Simulation summary

Crystal, Symmetry, Method, Volume [Å³/atom], measured
tetragonal bismuth zinc titanate, P4mm, HSE06+D3, 13, -
orthorhombic ZrGeSi, Cmcm, DFT-r2SCAN, 18, -
rhombohedral NiGeSe3, R-3, r²SCAN+rVV10, 21, -
ZrCoGa5, P4/mmm, DFT-r2SCAN, 16, -
tetragonal rhodium germanide Rh2Ge, I4/mmm, DFT-r2SCAN, 14, Rh2Ge (Pnma): volume = 13.73 Å³/atom (diffraction)
rhombohedral cobalt hydride Co7H, R-3, DFT-r2SCAN, 10, -
MgFe2TeCl4, C2, r²SCAN+U+rVV10, 22, -
ilmenite MgIrO3, -, r²SCAN+rVV10, 11, -
Sr4Ni3O9, Imm2, r²SCAN+U, 13, -
MgCr(BO3)2, R-3, DFT-PBE, 9, -
rhombohedral Na-Tl-In compound Na2TlIn3, R-3m, DFT-r2SCAN, 28, -
trigonal manganese vanadium sulfide Mn3V2S8, P-3m1, DFT-PBE, 17, -
rhombohedral platinum telluride PtTe, R-3m, rev-vdW-DF2, 24, volume = 22.65 Å³/atom (diffraction)
orthorhombic potassium tantalum sulfide KTaS3, Cmc21, r²SCAN+rVV10, 25, -
orthorhombic caesium bromide, Cmcm, HSEsol, 42, -
cubic K2Cu3SiF12, Pn-3m, r²SCAN+rVV10, 13, -
rhombohedral lithium tin bromide Li2SnBr6, R-3, vdW-DF3-opt2, 26, -
triclinic IrSBr5, P-1, r²SCAN+rVV10, 28, -
orthorhombic scandium iridium silicide ScIrSi2, Pnma, DFT-PBE, 15, -
BiSbBr2, C2/m, HSEsol, 35, -
rhombohedral sodium tungsten technetium oxide Na2WTcO6, R3, r²SCAN+rVV10, 12, -
orthorhombic Mg-Ti-Nb-Sn compound MgTiNbSn, Pmmm, DFT-r2SCAN, 19, -
hexagonal barium magnesium orthosilicate, P63, DFT-PBE, 16, -
rhombohedral magnesium ruthenium tin antimonide Mg2Ru4SnSb, R-3m, DFT-r2SCAN, 15, -